Compound & Symmetry & Case & Functional & Remark & Result & experiment \\
\hline
monoclinic As$_2$Se$_3$ & P2$_1$/c & -1% [001] uniaxial strain & rVV10 & without LO-TO splitting & highest Γ-point phonon frequency 257 cm^-1 & - \\
Au1 Ni1 O2 & R$\bar{3}$m & - & BEEF-vdW & - & mean atomic volume 12 A^3/atom & - \\
Ba1 Hf1 P2 & R$\bar{3}$m & - & hybrid DFT (HSE06) & - & density of electronic states g(E) within roughly 0.2 eV on either side of the Fermi level 0.086 states/eV per atom & - \\
BaSr4Ca & P4/mmm & - & HSEsol & - & mean atomic volume 54 A^3/atom & - \\
SrMg2Ti2O7 & Imm2 & - & hybrid DFT (HSE06) & - & theoretical band gap 3.8 eV & - \\
P1 Rh3 Y1 & I4mm & - & DFT (r2SCAN) & - & B$_0$ 182 GPa & - \\
Cd1 F6 In1 Mo1 & P312 & - & hybrid DFT (HSE06) & - & theoretical band gap 3.1 eV & - \\
Fe6PbSi & P4/mmm & - & DFT (r2SCAN) & doubtful: it relaxed to a cell whose proportions differ from the given one's by over 8% & ΔE$_f$ 0.1 eV atom⁻¹ & - \\
TiP-type HfP & P6$_3$/mmc & - & SCAN & - & ΔE$_f$ -1.4 eV atom⁻¹ & - \\
Cu7 Ti1 & Fm$\bar{3}$m & same cell size and shape as TiIr$_7$ & optB86b-vdW & doubtful & net spin moment 0.1 Bohr magnetons per atom & - \\
SrAu2Si2 & I4/mmm & on the lattice of LaAu2Si2 & optPBE-vdW & without LO-TO splitting & highest Γ-point phonon frequency 377 cm^-1 & - \\
C2 Ge5 Si6 Sn1 & R3m & - & hybrid DFT (HSE06) & - & ΔE$_f$ 0.3 eV atom⁻¹ & - \\
Ag3 Al4 Cu1 & P4/mmm & same cell size and shape as Ru$_3$CuAl$_4$ & hybrid DFT (HSE06) & - & density of electronic states g(E) within roughly 0.2 eV on either side of the Fermi level 0.252 states/eV per atom & - \\
cubic Mn$_2$RuSn & F$\bar{4}$3m & - & DFT-PBEsol & doubtful: the cells may be in different spin or electronic states, so their differences needn't come from the stated change & ΔE$_f$ 0.2 eV atom⁻¹ & - \\
C3 Si2 Sn1 & Imm2 & - & DFT (LDA) & - & mean atomic volume 12 A^3/atom & - \\
O6 Ru1 Sr2 Tl1 & Fm$\bar{3}$m & - & DFT (r2SCAN) & not the ground state & ΔE$_f$ -1.9 eV atom⁻¹ & - \\
Co4 Sc1 Ti1 & F$\bar{4}$3m & same cell size and shape as ScHfCo$_4$ & r2SCAN+rVV10 & doubtful & net spin moment 0.7 Bohr magnetons per atom & - \\
In2AlN3 & P-3m1 & at 3 GPa & PET-OMat-S (machine-learned potential) & - & mean atomic volume 11 A^3/atom & - \\
SC16 GaAs & - & - & CHGNet 0.3.0+D3(BJ) (machine-learned potential) & - & mean atomic volume 21 A^3/atom & GaAs (F-43m): volume 22.59 Å³/atom (diffraction) \\
Ge1 Li2 S2 Se2 Zn1 & C2 & - & DFT (LDA) & - & ΔE$_f$ -0.9 eV atom⁻¹ & - \\
Nb6W & C2/m & - & DFT (r2SCAN) & - & density of electronic states g(E) within roughly 0.2 eV on either side of the Fermi level 1.200 states/eV per atom & - \\
CdO & Fm-3m & -1.5% biaxial strain in the (110) plane & PET-OMAD-S (machine-learned potential) & without LO-TO splitting & highest Γ-point phonon frequency 302 cm^-1 & unstrained CdO (rocksalt, Fm-3m): highest zone-centre phonon 262 cm⁻¹ (infrared measurements) \\
Cs3 I5 In2 & C2/m & - & DFT-PBEsol & - & transverse wave speed c$_T$ in a polycrystalline solid 1.065 km/s; θ$_D$ from elastic constants 97.50 K & - \\
Au1 Te2 Y1 & R$\bar{3}$m & - & DFT (r2SCAN) & without LO-TO splitting & highest Γ-point phonon frequency 208 cm^-1 & - \\